First-principles data

Q: What does DFT (PBEsol) give for the (110) surface of Mg-Li-Sn compound MgLiSn [#216] (slab thickness = 4.5 Å)?
A: The electronic DOS in a window of about ±0.2 eV centered on the Fermi energy is 0.803 states/eV per atom.

Q: What does DFT (PBEsol) give for a neutral O vacancy (6-fold site) in tetragonal SrTiO3 [I4/mcm] (40-atom cell)?
A: The mean outward displacement of first-shell atoms from the defect site is 0.141 angstrom and the maximum displacement of a host atom from its unrelaxed position is 0.161 angstrom.

Q: What does SevenNet-l3i5 (machine-learned potential) give for the (100) surface of tungsten titanium oxide (WTiO₄) [#51] (slab thickness = 7.9 Å)?
A: The surface energy per unit area is 0.66 J m⁻².

Task: estimate the DFT (PBE) result for the (010) surface of Ca-Cd-Zn compound CaCdZn [#46] (slab thickness = 4.0 Å).
Answer: surface energy per unit area 0.69 J m⁻²

Q: What does DFT (PBEsol) give for Ti₂HfCN₂ [#71]?
A: The average volume per atom is 10.3 Å3/atom.

Task: estimate the HSEsol result for CrOCl [Pmmn].
Answer: calculated bandgap energy 3.17 eV
As measured, it has a band gap of 3.2 eV.

Q: What does r2SCAN meta-GGA give for an ordered Sn₀.₅Ge₀.₅O₂(001) slab [#13] (slab thickness = 7.6 Å) (remark: doubtful: it includes the strain energy of another functional's geometry)?
A: The surface energy per unit area is 1.80 J m⁻².

Q: What does DFT (PBE) give for neutral Ge_As in a sheet of GeAsSe (24 atoms per supercell)?
A: The electron affinity χ is 4.87 eV.

Q: What does rev-vdW-DF2+U give for the (0001) surface of karelianite (V₂O₃) (slab thickness = 9.5 Å) (remark: doubtful: it includes the strain energy of another functional's geometry)?
A: The surface energy per unit area is 2.19 J m⁻².

Q: What does PET-OMAD-S (machine-learned potential) give for ScSi₂NbTe₈ [#8]?
A: The modulus of rigidity (Hill average) is 19.50 GPa, the VRH Young's modulus is 48.16 GPa, the ω_max(Γ) of the simulation cell is 340.3 cm^-1, the Voigt-Reuss-Hill Poisson ratio ν_VRH is 0.235, the isotropic aggregate VP is 3.005 km s⁻¹ and the polycrystalline transverse sound velocity is 1.768 km s⁻¹.

Task: estimate the PET-OMAD-S (machine-learned potential) result for ordered Ge₀.₅SiSn₀.₅C [#8].
Answer: B0 130 GPa

Task: estimate the HSE06@PBE result for a SnGeSi₄(010) slab [#44] (film thickness: 6.0 Å, termination: H).
Answer: ionisation energy 4.45 eV

Q: What does PBE+U give for a Cu₄OS(110) slab [#215] (slab thickness = 6.4 Å) (remark: doubtful: it includes the strain energy of another functional's geometry)?
A: The surface energy per unit area is 0.52 J m⁻².

Task: estimate the DFT (PBE) result for Co2Cr3FeO8 [R-3m] (remark: not the ground state).
Answer: largest local spin magnetic moment μ_spin 2.832 μB and CoFe₂O₄–CoCr₂O₄ mixing energy (Fd3̄m endmembers as reference) 6.282 meV per atom

Task: estimate the HSE06@PBE result for ordered Mo₀.₂₅W₀.₇₅S₂ [#44] (remark: doubtful: the step to a band edge, which was taken from another method's bands, may not hold here).
Answer: calculated max. energy gap near EF 1.351 eV and calculated highest occupied to lowest unoccupied eigenvalue gap 1.351 eV
Measurements on Mo0.25W0.75S2 (alloy, P63/mmc) find a band gap of 2.27 eV (1 layer, 300 K, scanning tunnelling spectroscopy).

Q: What does HSE06@PBE give for P_Sb in B3 AlSb (1 in every 16 substituted)?
A: The calculated max. energy gap near EF is 1.755 eV and the calculated highest occupied to lowest unoccupied eigenvalue gap is 1.755 eV.
Measurements on undoped AlSb (F-43m) find a band gap of 1.6 eV (300 K).

Q: What does DFT (PBEsol) give for Sb_Te in t-Te (with 5.56% antimony) (remark: doubtful)?
A: The length of lattice vector c is 5.791 angstrom and the average nearest-neighbor distance at the 2-coordinate dopant site is 2.919 angstrom.

Q: What does PBE+D3(BJ) give for neutral S_Se (next to 3 Mo) in ordered W₀.₂₅Mo₀.₇₅S₁.₅Se₀.₅ [#156] (supercell size: 36 atoms, reference: pure elements)?
A: The E_form is -0.55 eV.

Task: estimate the r2SCAN meta-GGA result for a neutral Sb vacancy in In2SbAs [P-4m2] (32-atom cell, from the pure elements).
Answer: E_form 2.56 eV

Q: What does DFT (PBEsol) give for Bi_Se in a sheet of NbSSe (1 in every 12 substituted)?
A: The substitutional energy is 1.32 eV.

Q: What does PBE+D3(BJ) give for an atomically thin sheet of 3R-WS₂ (2L) (remark: doubtful)?
A: The electron affinity χ is 3.88 eV.

Task: estimate the BLYP+D3 result for Te substituting for Bi in Ga2SbBi [I-42d] (1 in 8) (remark: doubtful).
Answer: substitutional energy -0.59 eV

Q: What does DFT (PBEsol) give for ordered Al₀.₇₅Ga₀.₂₅As₀.₇₅Sb₀.₂₅ [#6] (remark: doubtful)?
A: The average high-frequency dielectric constant is 11.70 and the directionally averaged long-wavelength refractive index is 3.420.

Task: estimate the DFT (PBE) result for the (010) surface of TaWO4 [Cmmm] (7.1 Å film).
Answer: average nearest-neighbour interatomic distance 1.972 angstrom, height difference between the highest and lowest nuclei in the film 7.009 angstrom and shortest interatomic distance 1.883 angstrom

Q: What does DFT (PBE) give for Ba3HfTi2O9 [Pmm2]?
A: The calculated max. energy gap near EF is 2.102 eV and the calculated highest occupied to lowest unoccupied eigenvalue gap is 2.102 eV.

Task: estimate the DFT (PBEsol) result for the (110) surface of SnS2 [I-42d] (10.2 Å film).
Answer: calculated direct band gap 1.527 eV
Experimentally, bulk SnS2 (CdI2 type (C6), P-3m1) has a smallest direct gap of 2.88 eV (direct transition, optical absorption).

Q: What does DFT (PBE) give for a Ga₂NAs(112̄0) slab [#160] (slab thickness = 5.4 Å)?
A: The average nearest-neighbour interatomic distance is 2.064 angstrom, the height difference between the highest and lowest nuclei in the film is 4.587 angstrom and the shortest interatomic distance is 1.889 angstrom.

Q: What does DFT (PBEsol) give for O substituting for N (site 3 of 3) in Sc4AlN5 [R-3m] (1 in 20) (remark: doubtful)?
A: The substitutional energy is -3.11 eV.

Q: What does DFT (PBEsol) give for the Mg-Au-Pb-Sn compound MgAu₂PbSn₂ [#160]?
A: The single-crystal elastic constant C33 is 81.86 GPa and the single-crystal elastic constant C44 is 21.93 GPa.

Task: estimate the MACE-MPA-0 (machine-learned potential) result for a beta-RuP₄(001) slab (slab thickness = 18.6 Å).
Answer: surface energy per unit area 1.24 J m⁻²

Task: estimate the DFT-LDA result for Ta2NbW3 [Pm].
Answer: electronic DOS in a window of about ±0.4 eV centered on the Fermi energy 0.622 states/eV per atom and NbW–TaW mixing energy (Amm2 endmembers as reference) -9.419 meV per atom

Q: What does DFT (PBEsol) give for the (010) surface of Ti-Pt-Ni-Al compound TiPtNiAl₃ [#38] (slab thickness = 7.8 Å)?
A: The work function is 4.45 eV.